DFT results

Compound  Space group  System  Theory  Remark  Result  lab value
Mo₂N  I4₁/amd  +2% uniaxial strain along [001]  GGA-PBEsol  -  electronic DOS in a window of about ±0.2 eV centered on the Fermi energy 0.661 states/eV per atom  -
In₆GaAlN₈  Pm  -1.5% biaxial strain in the (001) plane  GGA-PBE  -  lattice constant a 5.934 Å; lattice parameter b 3.425 Å; c lattice constant 11.45 Å; density 6.406 g/cm3; mean nearest-neighbour (NN) spacing 2.066 Å; shortest Al–neighbor distance in the first coordination shell 1.882 Å  -
TiNbC2  P4/mmm  +3% biaxial strain in the (001) plane  SevenNet-l3i5 (machine-learned potential)  -  E_strained − E_unstrained 39.19 meV atom⁻¹; average in-plane stress (tensile positive) 18.08 GPa  -
tetragonal WSi₂  -  -1.2% uniaxial strain along [110]  AM05  -  electronic DOS in a window of about ±0.2 eV centered on the Fermi energy 0.086 states/eV per atom  -
PbAl₂ZrO₆  P4/mmm  at 16 GPa  HSE  -  calculated band gap 2.8 eV  -
Zr₃Si₃N₈  R3  -  PET-OMAD-S (machine-learned potential)  without LO-TO splitting  highest-frequency Γ mode without LO–TO splitting 877 1/cm  -
rhombohedral LaCoO₃  -  -  r²SCAN  -  magnetic moment 0.4 μB/atom  LaCoO3 (phase not stated): saturation moment per atom 0.12 μB (10 K, tensile-strained epitaxial film on LSAT(110), magnetization curve)
ordered Hg₀.₅Zn₀.₅Te  P3m1  P3m1 order with 33% unlike pairs  LAK  doubtful: it includes the strain energy of another functional's geometry  formation energy from the elements -0.3 eV per atom  -
beta-SiBr₄  -  -0.75% uniaxial strain along [001]  LDA  -  volume per atom 30 Å^3/atom  unstrained SiBr4 (P21/c): volume 33.91 Å³/atom (147 K, diffraction)
InGaSe2  -  sheet, +4.8% biaxial strain in its plane  WC  -  minimum optical phonon frequency ω_min at the Γ point (imaginary modes negative) 42.79 1/cm  -
2H epsilon-GaSe  -  -  PBE+D3(BJ)  -  calculated band gap 0.8 eV  band gap 2.01 eV (hexagonal layered, 300 K, photoluminescence)
GaB₅N₅P  Amm2  -  PBE+D3  doubtful: it includes the strain energy of another functional's geometry  formation energy from the elements -0.6 eV per atom  -
TaCrN₂  P6̄  -  AM05  -  electronic DOS in a window of about ±0.4 eV centered on the Fermi energy 0.490 states/eV per atom; spin polarization near the Fermi level 59.85 %; maximum local spin moment 1.238 Bohr magnetons  -
ScLuAl2O6  P-3m1  -  PET-OMat-S (machine-learned potential)  -  incompressibility 188 GPa  -
Pt₄GeV  P6̄m2  +2.4% biaxial strain in the (0001) plane  GGA-PBEsol  -  electronic DOS in a window of about ±0.2 eV centered on the Fermi energy 0.881 states/eV per atom; spin polarization near the Fermi level 29.84 %; maximum local spin moment 1.097 Bohr magnetons; E_strained − E_unstrained 20.25 meV atom⁻¹; average in-plane stress (tensile positive) 9.123 GPa  -
GaBN2  P-6m2  -  r²SCAN+rVV10  -  calculated band gap 2.5 eV  -